Within PBEsol, NaCl-type HfC (+1% uniaxial strain parallel to [110]) is found to have a minimum optical phonon frequency ω$_{min}$ at the Γ point (imaginary modes negative) of 437.3 cm-1, a λ$_{ep}$ of 0.186 and a mean free path l$_{e}$ of conduction electrons at 300 K of 22.33 nm.
Within PBEsol, LiNbSeO$_{6}$ (R3, rhombohedral) is found to have a minimum optical phonon frequency ω$_{min}$ at the Γ point (imaginary modes negative) of 177.8 cm-1, a mean high-frequency relative permittivity of 6.102, a direction-averaged lattice contribution to the thermal conductivity at 300 K of 8.729 W/m-K, a κ$_{L}$ perpendicular to c at 300 K of 8.273 W/m-K, a lattice thermal conductivity in the c direction at 300 K of 9.640 W/m-K and a directionally averaged lattice thermal conductivity at 300 K without isotope scattering of 8.767 W/m-K.
RuPt$_{5}$ (C2/m, monoclinic) was studied in r2SCAN, where its minimum optical phonon frequency ω$_{min}$ at the Γ point (imaginary modes negative) equals 83.34 cm-1.
Within r2SCAN, Mg$_{4}$Zn$_{4}$S$_{7}$Se (P3m1, trigonal) is found to have a minimum optical phonon frequency ω$_{min}$ at the Γ point (imaginary modes negative) of 27.71 cm-1, a mean high-frequency relative permittivity of 4.623, an isotropically averaged refractive index n(λ → ∞) of 2.150 and a signed birefringence (n$_{ε}$ − n$_{ω}$) of -0.023.
Within PET-OMat-S (machine-learned potential), VTiB$_{2}$ (Amm2, orthorhombic) (at a pressure of 10 GPa) is found to have a minimum optical phonon frequency ω$_{min}$ at the Γ point (imaginary modes negative) of 313.9 cm-1.
Within MACE-MPA-0 (machine-learned potential), FePdCu$_{2}$ (P4mm, tetragonal) (+2% uniaxial strain parallel to [100]) is found to have a minimum optical phonon frequency ω$_{min}$ at the Γ point (imaginary modes negative) of 107.4 cm-1.
Within BEEF-vdW, MgGa$_{2}$GeN$_{4}$ (I$\bar{4}$2m, tetragonal) is found to have a minimum optical phonon frequency ω$_{min}$ at the Γ point (imaginary modes negative) of 190.9 cm-1.
Within BLYP, Ge$_{3}$Si (Pmma, orthorhombic) is found to have a minimum optical phonon frequency ω$_{min}$ at the Γ point (imaginary modes negative) of 69.68 cm-1.
TiTaSi2 (P2/m) was studied in PET-MAD-S 1.6 (machine-learned potential), where its minimum optical phonon frequency ω$_{min}$ at the Γ point (imaginary modes negative) equals -177.9 cm-1.
Within PET-OMat-S (machine-learned potential), Fe$_{3}$Al (Fm$\bar{3}$m, cubic) ((111) biaxial strain, ε$_{∥}$ = +3.6%, ε$_{⊥}$ = 0) is found to have a minimum optical phonon frequency ω$_{min}$ at the Γ point (imaginary modes negative) of 165.3 cm-1.
Within r2SCAN, NbWMo$_{4}$ (Cmmm, orthorhombic) is found to have a minimum optical phonon frequency ω$_{min}$ at the Γ point (imaginary modes negative) of 158.4 cm-1.
Within SevenNet-l3i5+D3(BJ) (machine-learned potential), KSnFI$_{2}$ (P2$_{1}$/m, monoclinic) (remark: doubtful: it relaxed to a cell whose proportions differ from the given one's by over 8%) is found to have a minimum optical phonon frequency ω$_{min}$ at the Γ point (imaginary modes negative) of 32.00 cm-1.
Within HSE06, LuScAl$_{4}$S$_{8}$ (C2/m, monoclinic) is found to have a minimum optical phonon frequency ω$_{min}$ at the Γ point (imaginary modes negative) of 88.32 cm-1.
Co$_{2}$PtPdSi$_{2}$ (P4mm, tetragonal) (+2.25% uniaxial strain parallel to [110]) was studied in PBEsol, where its minimum optical phonon frequency ω$_{min}$ at the Γ point (imaginary modes negative) equals 88.62 cm-1.
In2NP (P3m1) (at 1 GPa) was studied in r2SCAN, where its minimum optical phonon frequency ω$_{min}$ at the Γ point (imaginary modes negative) equals 31.74 cm-1.
Within PBEsol, Ca$_{4}$PNBr$_{2}$ (P2/m, monoclinic) is found to have a minimum optical phonon frequency ω$_{min}$ at the Γ point (imaginary modes negative) of 64.57 cm-1.
Within r²SCAN+rVV10, Ge2S3 (R-3) (-1% uniaxial strain along [0001]) is found to have a minimum optical phonon frequency ω$_{min}$ at the Γ point (imaginary modes negative) of 89.94 cm-1.
P2O2Se (I4/mmm) was studied in SevenNet-0 (machine-learned potential), where its minimum optical phonon frequency ω$_{min}$ at the Γ point (imaginary modes negative) equals -377.4 cm-1.
Within PBEsol, hexagonal perovskite Ba$_{5}$Ta$_{4}$O$_{15}$ (+1.6% uniaxial strain parallel to [1$\bar{1}$00]) is found to have a minimum optical phonon frequency ω$_{min}$ at the Γ point (imaginary modes negative) of 57.49 cm-1.
Ga$_{2}$Al$_{2}$BP$_{5}$ (R3m, rhombohedral) was studied in r2SCAN, where its minimum optical phonon frequency ω$_{min}$ at the Γ point (imaginary modes negative) equals 62.44 cm-1, its direction-averaged lattice contribution to the thermal conductivity at 300 K equals 17.17 W/m-K, its κ$_{L}$ perpendicular to c at 300 K equals 18.51 W/m-K and its directionally averaged lattice thermal conductivity at 300 K without isotope scattering equals 17.41 W/m-K.
In experiments on unstrained Mg2GeO4 (Fd-3m), the refractive index is 1.769 (powder, at 589 nm, grain immersion in white light). Within r2SCAN, Mg2GeO4 (Fd-3m) (-1% biaxial strain in the (001) plane) is found to have a minimum optical phonon frequency ω$_{min}$ at the Γ point (imaginary modes negative) of 212.5 cm-1, a mean high-frequency relative permittivity of 3.159, an isotropically averaged refractive index n(λ → ∞) of 1.777 and a signed birefringence (n$_{ε}$ − n$_{ω}$) of 0.010.
Within PET-MAD-S 1.6 (machine-learned potential), Ag$_{2}$Bi$_{2}$S$_{3}$Se (C2, monoclinic) (lattice parameters set to Ag$_{2}$Tl$_{2}$S$_{3}$Se values) is found to have a minimum optical phonon frequency ω$_{min}$ at the Γ point (imaginary modes negative) of -41.99 cm-1.
CeTaSbO (P4/nmm, tetragonal) was studied in PBEsol, where its minimum optical phonon frequency ω$_{min}$ at the Γ point (imaginary modes negative) equals 77.13 cm-1.
ReSSe (C2/m, monoclinic) was studied in r²SCAN+rVV10, where its minimum optical phonon frequency ω$_{min}$ at the Γ point (imaginary modes negative) equals -250.8 cm-1.